compound; symmetry; case; experimental value; theory; remark; highest zone-center phonon frequency [cm-1]
hcp Y; P63/mmc; +1.5% biaxial strain in the (0001) plane, other dimensions held; -; DFT-PBEsol; without LO-TO splitting; 154
rhombohedral CaCN2; R-3m, no. 166; -; highest zone-centre phonon = 2031 cm⁻¹ (powder, IR absorption); optB88-vdW; without LO-TO splitting; 1994
AlB2-type VB2; P6/mmm; -; -; DFT-PBEsol; without LO-TO splitting; 940
rocksalt NaBr; -; -; NaBr (Fm-3m): highest zone-centre phonon = 135 cm⁻¹ (film, far-infrared transmission); DFT-PBEsol; without LO-TO splitting; 137
tetragonal TiMo2; I4/mmm, no. 139; -; -; DFT-r2SCAN; without LO-TO splitting; 271
zinc-blende ZnSe; F-43m; -0.75% biaxial strain in the (001) plane; unstrained ZnSe (zinc blende, F-43m): highest zone-centre phonon = 205 cm⁻¹ (powder, 300 K, Raman scattering); DFT-PBEsol; without LO-TO splitting; 213
L12 Pt3Sn; Pm-3m, no. 221; -; -; DFT-PBEsol; without LO-TO splitting; 177
rocksalt LaP; Fm-3m, no. 225; at a pressure of 2 GPa; -; DFT-r2SCAN; without LO-TO splitting; 166
B2 ZnAu; Pm-3m; -; -; DFT (LDA); without LO-TO splitting; 151
trigonal InAl2P2As; P3m1, no. 156; -; -; DFT-PBEsol; without LO-TO splitting; 416
trigonal TaHfC2; P-3m1, no. 164; -; -; DFT-PBEsol; without LO-TO splitting; 647
trigonal Ni2Ga3; P-3m1, no. 164; -; -; DFT-PBEsol; without LO-TO splitting; 273
defect chalcopyrite HgAl2Se4; -; -; -; DFT-PBEsol; without LO-TO splitting; 372
vacancy-ordered double perovskite Rb2TeBr6; Fm-3m; -; -; DFT-PBEsol; without LO-TO splitting; 197
cubic ScPt2; Fd-3m, no. 227; -; -; PET-OMAD-S (machine-learned potential); without LO-TO splitting; 274
β1-Cu3Al; -; +2.4% biaxial (001) strain at constant perpendicular cell length; -; DFT-PBEsol; without LO-TO splitting; 272
rhombohedral LaAlO3; R-3c, no. 167; at a pressure of 1.5 GPa; -; DFT-PBEsol; without LO-TO splitting; 764
HfZrCSi; P4/mmm; -; -; DFT-PBE; without LO-TO splitting; 462
anatase TiO2; I4_1/amd, no. 141; at a pressure of 2.5 GPa; TiO2 (anatase, I41/amd) at ambient pressure: highest zone-centre phonon = 639 cm⁻¹ (powder, Raman); DFT-PBEsol; without LO-TO splitting; 631
tetragonal InAl2PAs2; I-4m2, no. 119; -; -; DFT-PBEsol; without LO-TO splitting; 396
tetragonal ZrTiHf2N4; I-4m2, no. 119; -; -; PET-MAD-S 1.6 (machine-learned potential); without LO-TO splitting; 548
NbCo2Cu; P4/mmm; -; -; DFT-PBEsol; without LO-TO splitting; 247
rhombohedral Al2AsP; R-3m, no. 166; -; -; DFT-PBEsol; without LO-TO splitting; 326
tetragonal MoSiC2; P-4m2, no. 115; -; -; MACE-MPA-0 (machine-learned potential); without LO-TO splitting; 706
trigonal In2GaN3; P-3m1, no. 164; +3% biaxial (0001) strain at constant perpendicular cell length; -; GFN1-xTB (tight binding); without LO-TO splitting; 322
antiperovskite Ti3InC; Pm-3m; on the lattice of Ti3AlC; -; PET-OMat-S (machine-learned potential); without LO-TO splitting; 693
rock-salt SrSe; Fm-3m; -; zone-centre TO phonon = 141 cm⁻¹; DFT (LDA); without LO-TO splitting; 143
chalcopyrite AgAlTe2; -; -; -; DFT-PBEsol; without LO-TO splitting; 312
cubic Cs2TeI6; Fm-3m, no. 225; at a pressure of 1.5 GPa; -; DFT-PBEsol; without LO-TO splitting; 172
rocksalt LaS; Fm-3m, no. 225; (001)-plane biaxial strain: -2.4%; -; DFT-PBE; without LO-TO splitting; 286
antifluorite Li2Se; -; at a pressure of 6 GPa; -; DFT-PBEsol; without LO-TO splitting; 416
tetragonal In2GaAlSb4; P-42m, no. 111; -; -; DFT (LDA); without LO-TO splitting; 305